Computed values

iron trigallide (FeGa3) (P4_2/mnm, tetragonal) was studied in DFT (PBEsol), where its formation energy equals -0.27 eV/atom. In experiments on FeGa3 (P42/mnm), the formation enthalpy is -99.2 kJ/mol (powder, 298 K, direct synthesis calorimetry).

Sn2Ta2O7 (Fd-3m) was studied in r2SCAN+D3, where its formation energy equals -2.38 eV/atom.

Within DFT (PBEsol), alpha-SnS (Pnma) is found to have a formation energy of -0.48 eV/atom. Experiment gives SnS (Pnma) a formation enthalpy of -100 kJ/mol, or -0.5182 eV/atom (298 K).

Within MS2, perovskite neodymium scandate is found to have a formation energy of -3.60 eV/atom.

Heusler Co2TiSn (Fm-3m, cubic) was studied in LAK, where its formation energy equals -0.21 eV/atom. As measured, Co2TiSn (Fm-3m) has a formation enthalpy of -154 kJ/mol, or -0.398 eV/atom (powder, 298 K, high-temperature direct synthesis calorimetry).

AuCu3-type LuPd3 was studied in AM05, where its formation energy equals -0.87 eV/atom.

Within r2SCAN+rVV10, corrected for spin-orbit coupling, Sr2SnSe5 (P21212) is found to have a formation energy of -1.39 eV/atom.

TaPt3 (P2_1/m, monoclinic) was studied in r2SCAN+D3, where its formation energy equals -0.78 eV/atom.

Within BEEF-vdW, with its ensemble's spread, rock-salt sodium fluoride is found to have a formation energy of -2.87 eV/atom. In the lab, NaF (Fm-3m) shows a formation enthalpy of -576.5 kJ/mol (rocksalt, 298 K).

Within rev-vdW-DF2, A15 Zr3Au is found to have a formation energy of -0.38 eV/atom.

Within r2SCANh, Li2In2GeS6 (Cc, monoclinic) is found to have a formation energy of -0.95 eV/atom.

Within HSE06+D3, Sr3Cu2Sc2O5S2 (I4/mmm) is found to have a formation energy of -2.67 eV/atom.

Within BEEF-vdW, LaPt (Cmcm, orthorhombic) is found to have a formation energy of -1.20 eV/atom. In the lab, it shows a formation enthalpy of -199 kJ/mol (298 K, high temperature calorimetry).

Within DFT (PBEsol), Ru2Ge3 (P-4c2) is found to have a formation energy of -0.39 eV/atom.

iridium disulfide (IrS2) (Pnma, orthorhombic) was studied in r2SCAN+rVV10, where its formation energy equals -0.53 eV/atom. As measured, it has a formation enthalpy of -138 kJ/mol.

Within LAK, lithium gallate (LiGaO2) (Pna2_1, orthorhombic) is found to have a formation energy of -2.27 eV/atom.